Computed values

tetragonal Cu2ZnSnS4 (copper zinc tin sulphide) (I-4), sodium at the copper position (Na(Cu)) (site 2 of 2), 1-in-8 replacement by r²SCAN -> ΔE_sub -1.1 eV
orthorhombic TeO2 (tellurium(IV) oxide) (Ima2) by PBEsol -> average volume per atom 16 Å³ per atom; vs measured: TeO2 (P41212): volume = 14.66 Å³/atom (diffraction)